* LiZn2GaS4 (I-42m): MACE-MPA-0 (machine-learned potential) volume per atom 20.3 Å3/atom
* Al5ZrTaTi (P4/mmm, #123): PBEsol volume per atom 16.5 Å3/atom
* Sn2Si (P3m1): GFN1-xTB (tight binding) volume per atom 29.6 Å3/atom
* W3Ti (Ama2): PBEsol volume per atom 15.8 Å3/atom
* La4Y2SnSiC2 (I4/mmm): HSE06 volume per atom 26.1 Å3/atom
* HfZrCSi (Pmn21): PBEsol volume per atom 15.5 Å3/atom
* Fe2Pb2OS2F2 (I4/mmm, #139), -2% biaxial strain in the (001) plane: HISS volume per atom 16.4 Å3/atom
* Sn4SrSe2S3 (Imm2, #44): HISS+SOC volume per atom 26.4 Å3/atom
* InNaSe2 (P-3m1, #164), -1% biaxial strain in the (0001) plane: LDA volume per atom 22.6 Å3/atom; vs experimental value: unstrained InNaSe2 (R-3m): volume 23.79 Å³/atom (diffraction)
* In3Al3P5Bi (Cm): PBEsol volume per atom 24.5 Å3/atom
* KCd4Sb3 (P4/mmm): r2SCAN volume per atom 31.2 Å3/atom
* ZnMgO2 (P4/mmm, #123), +1.5% uniaxial strain along [110]: rigid-ion Morse (force field) volume per atom 9.4 Å3/atom
* InB5P3Sb3 (P3m1, #156): PBEsol volume per atom 16.6 Å3/atom
* GaAlP2 (P-4m2, #115), 2 + 2 superlattice: GFN1-xTB (tight binding) volume per atom 21.9 Å3/atom
* CuPdYMg (F-43m, #216): SG4 volume per atom 18.2 Å3/atom
* chalcopyrite CuBSe2 (I-42d, #122), -3% uniaxial strain along [110]: PET-MAD-S 1.6 (machine-learned potential) volume per atom 16.7 Å3/atom